{"formula": "In2Ga2AlP5", "sg": "C2", "case": "C2 order", "xc": "GFN1-xTB (tight binding)", "volume [Å³/atom]": 23.5}
{"formula": "Hf2GeSiO8", "sg": "I-4", "case": "(001)-plane biaxial strain: -0.8%", "xc": "SevenNet-l3i5 (machine-learned potential)", "volume [Å³/atom]": 10.1}
{"formula": "C40 TaSi2", "sg": "P6422", "case": "+3% uniaxial strain along [1-100]", "xc": "DFT (r2SCAN)", "volume [Å³/atom]": 14.7, "lab value": "unstrained TaSi2 (P6422): volume = 14.47 Å³/atom (diffraction)"}
{"formula": "InAlO3", "sg": "I4/mcm", "xc": "SCAN", "volume [Å³/atom]": 9.8}
{"formula": "wurtzite ZnSe", "sg": "P6_3mc", "case": "external pressure of 2 GPa", "xc": "DFT (LDA)", "volume [Å³/atom]": 21.6, "lab value": "ZnSe (P63mc) at ambient pressure: volume = 22.39 Å³/atom (diffraction)"}
{"formula": "ScNbSn4", "sg": "I422", "case": "(110)-plane biaxial strain: -1.5%", "xc": "MACE-MPA-0 (machine-learned potential)", "volume [Å³/atom]": 23.3}
{"formula": "Ni2AsBr", "sg": "P-6m2", "xc": "SevenNet-0 (machine-learned potential)", "remark": "doubtful: it relaxed to a cell whose proportions differ from the given one's by over 8%", "volume [Å³/atom]": 16.8}
{"formula": "AuBS2", "sg": "P3m1", "xc": "DFT-PBE", "volume [Å³/atom]": 16.4}
{"formula": "cubic perovskite BaZrO3", "case": "uniaxial [111] strain of +0.8%", "xc": "PET-OMAD-S (machine-learned potential)", "volume [Å³/atom]": 14.7, "lab value": "unstrained BaZrO3 (Pm-3m): volume = 14.73 Å³/atom (diffraction)"}
{"formula": "TaNbMo4P6", "sg": "Cm", "case": "(100)-plane biaxial strain: -3%", "xc": "PET-OMAD-S (machine-learned potential)", "volume [Å³/atom]": 14.2}
{"formula": "TiNbN2", "sg": "C2/m", "case": "+1.6% uniaxial strain along [100]", "xc": "DFT (LDA)", "volume [Å³/atom]": 9.8}
{"formula": "Eu2Co14Al3", "sg": "R-3m", "xc": "PBE+U", "volume [Å³/atom]": 13.4}